Computed values

Q: What does HSE06 give for copper chromium sulfide (Cu$_2$CrS$_4$) (space group I-42m, tetragonal) (at a pressure of 2 GPa)?
A: The calculated minimum vertical band gap is 1.433 eV.

Q: What does HSE06@PBE give for KSrCO$_3$F (space group P-6m2, hexagonal)?
A: The calculated minimum vertical band gap is 5.953 eV.
In the lab, it shows an optical gap of 6.36 eV (single crystal, UV transmission cut-off wavelength).

Q: What does M08-SO give for MgTlO$_6$I (space group P312, trigonal) (at a pressure of 16 GPa)?
A: The calculated minimum vertical band gap is 6.242 eV.

Task: estimate the r²SCAN result for calcium zirconium lead oxide (CaZrPbO$_5$) (space group P-1, triclinic).
Answer: calculated minimum vertical band gap 2.126 eV

Task: estimate the GGA-PBEsol result for Cd$_3$Zn$_3$S$_2$Se$_4$ (space group P3m1, trigonal).
Answer: calculated minimum vertical band gap 0.716 eV

Task: estimate the TPSSh result for Ba$_2$CN$_2$Cl$_2$ (space group C2/m, monoclinic) (lattice fixed to that of Sr$_2$CN$_2$Cl$_2$).
Answer: calculated minimum vertical band gap 5.230 eV

Q: What does HISS give for beryllium copper tin telluride (BeCu$_2$SnTe$_4$) (space group I-4, tetragonal) ([100] axis strained uniaxially by -1.6%)?
A: The calculated minimum vertical band gap is 1.456 eV, the elastic strain energy is 1.107 meV per atom and the uniaxial stress (+ tensile, − compressive) is -0.812 GPa.

Q: What does r²SCAN give for Li6AgAuO2 (space group P-6m2)?
A: The calculated minimum vertical band gap is 0.969 eV.

Task: estimate the HSE06 result for cristobalite-type BAsO4 (space group I-4) (+2.4% biaxial strain in the (110) plane, other dimensions held).
Answer: calculated minimum vertical band gap 7.040 eV, elastic strain energy 5.414 meV per atom and mean in-plane stress σ$_∥$ (positive = tensile) 3.527 GPa

Q: What does HSE12 give for ordered In$_{0.8}$Ga$_{0.2}$P$_{0.2}$As$_{0.8}$ (space group R3m, rhombohedral)?
A: The calculated minimum vertical band gap is 0.742 eV.

Q: What does HSE06 give for ordered Na$_{0.5}$Li$_{0.5}$BeSb (space group P-3m1, trigonal) (+3.6% axial strain along [11-20] at fixed cross-section)?
A: The calculated minimum vertical band gap is 1.940 eV, the elastic strain energy is 9.745 meV per atom and the uniaxial stress (+ tensile, − compressive) is 4.141 GPa.

Q: What does GW (G0W0 from PBE) give for scandium gallium nitride (Sc$_2$GaN$_3$) (space group C2/m, monoclinic)?
A: The calculated minimum vertical band gap is 2.046 eV.

Q: What does CAM-B3LYP give for wurtzite boron monophosphide (space group P6$_3$mc, hexagonal) ([0001] axis strained uniaxially by -1.6%)?
A: The calculated minimum vertical band gap is 6.526 eV.
Experiment gives BP (F-43m) a smallest direct gap of 4.25 eV (film, photo- and electroreflectance).

Q: What does r²SCAN give for Cu$_2$HgGeS$_2$Te$_2$ (space group C2, monoclinic) ((010) in-plane biaxial strain of +1%) (remark: doubtful: the gap is so narrow that the bands may be crossed or inverted)?
A: The calculated minimum vertical band gap is 0.074 eV.

Task: estimate the DD-r2SCANH result for LaGeNO$_2$ (space group Imma, orthorhombic).
Answer: calculated minimum vertical band gap 2.349 eV

Q: What does HSE06 give for hexagonal InGaO$_3$ ([0001]–[11-20] shear strain: +2.25%)?
A: The calculated minimum vertical band gap is 3.507 eV.
When unstrained InGaO3 (β-Ga2O3 type, C2/m) is measured, the band gap is 3.3 eV (approximate).

Q: What does PBEsol0 give for CsH2I (space group Pmmn)?
A: The calculated minimum vertical band gap is 6.085 eV.

Q: What does DD-RSH-CAM give for HOF (space group P2$_1$2$_1$2$_1$, orthorhombic)?
A: The calculated minimum vertical band gap is 12.10 eV.

Q: What does LDA (VWN) give for rock-salt calcia (space group Fm-3m, cubic) ([110] axis strained uniaxially by +1.5%)?
A: The calculated minimum vertical band gap is 3.817 eV.
When unstrained CaO (NaCl structure, Fm-3m) is measured, the smallest direct gap is 6.88 eV (2 K, at X).

Task: estimate the HSE12s result for Li$_4$CuNCl$_2$ (space group Immm, orthorhombic).
Answer: calculated minimum vertical band gap 2.729 eV and directional harmonic mean hole mass ⟨1/m$_h$*⟩⁻¹ 1.173 m0

Task: estimate the GGA-PBEsol result for lithium silver gallium sulfide (LiAgGa$_2$S$_4$) (space group I-42m, tetragonal).
Answer: calculated minimum vertical band gap 1.442 eV

Q: What does optB88-vdW give for Cs$_2$SeI$_4$ (space group I4/mmm, tetragonal) (+2.4% biaxial (001) strain at constant perpendicular cell length)?
A: The calculated minimum vertical band gap is 1.433 eV.

Q: What does HSE06 give for GeBi$_4$STe$_6$ (space group P-3m1, trigonal)?
A: The calculated minimum vertical band gap is 0.772 eV and the directional harmonic mean hole mass ⟨1/m$_h$*⟩⁻¹ is 0.196 m0.

Q: What does WC give for Ag2CuTaTe4 (space group P-42m)?
A: The calculated minimum vertical band gap is 1.617 eV.